Computed values

PBE gives La2Fe2I (space group P63/mmc) a V/N of 26.1 Å3/atom. In the lab, it shows a volume of 26.19 Å³/atom (293 K, diffraction).
r2SCAN gives CsNaMn4P4 (space group P-3m1) a magnetization M of 0.00 μB/atom.
r2SCAN gives monoclinic Si3ON3H (space group Pm, #6) a V/N of 13.5 Å3/atom.
r²SCAN+rVV10 gives hexagonal Nb3VS6 (space group P6322, #182) a D_calc of 4.94 g/cc, an energy relative to competing phases of -52 meV/atom, an energy of cohesion of 5.80 eV/atom and a DOS at E_F of 0.03 per eV per atom.
r2SCAN gives rhombohedral CsGeBr3 (space group R3m, #160) an E_form of -1.24 eV/atom.
PBE predicts that orthorhombic Dy5Tl4 (space group Cmce, #64) (remark: 4f moments left out) has a magnetization M of 0.00 μB/atom.
r2SCAN predicts that V3W2Os3 (space group R-3m) has a highest magnetic moment on any atom of 0.75 μB, a μ_0M_s of 0.21 T, an absolute DOS spin polarization at E_F of 54 % and a lowest energy among non-FM spin configurations, referenced to FM of 24 meV per magnetic atom.
r²SCAN+U predicts that orthorhombic Ba4FeTaO8 (space group Cmmm, #65) has a highest magnetic moment on any atom of 4.00 μB, a μ_0M_s of 0.00 T and a lowest energy among non-FM spin configurations, referenced to FM of -13 meV per magnetic atom.
r2SCAN predicts that orthorhombic Hf2Mn4Si3 (space group Amm2, #38) (remark: the magnetic order is undecided) has a highest magnetic moment on any atom of 3.39 μB, a μ_0M_s of 0.96 T, an absolute DOS spin polarization at E_F of 49 % and a lowest energy among non-FM spin configurations, referenced to FM of 0.7 meV per magnetic atom.
r2SCAN predicts that tetragonal SrMoO4 has a D_calc of 4.69 g/cc and an energy of cohesion of 5.90 eV/atom. In the lab, it shows a density of 4.662 g/cm³ (scheelite).
r2SCAN gives Li7Sc3Zr3S13 (space group P3m1) an E_form of -1.83 eV/atom.
r²SCAN+rVV10 predicts that monoclinic Rb2AuInI6 (space group Cm, #8) has a V/N of 42.1 Å3/atom.
r²SCAN+rVV10 gives orthorhombic CrMoBr6 (space group Fdd2, #43) a V/N of 29.3 Å3/atom.
PBE predicts that orthorhombic ScCrB4 (space group Cmmm, #65) has a V/N of 9.0 Å3/atom.
r2SCAN predicts that hexagonal NbC (space group P63/mmc, #194) has an E_form of -0.56 eV/atom. In experiments on NbC (Fm-3m), the formation enthalpy is -138.9 kJ/mol (298 K).
r2SCAN gives tetragonal Co3Zn5Ga4 (space group P4/mmm, #123) a highest magnetic moment on any atom of 0.56 μB, a μ_0M_s of 0.00 T and an absolute DOS spin polarization at E_F of 0.0 %.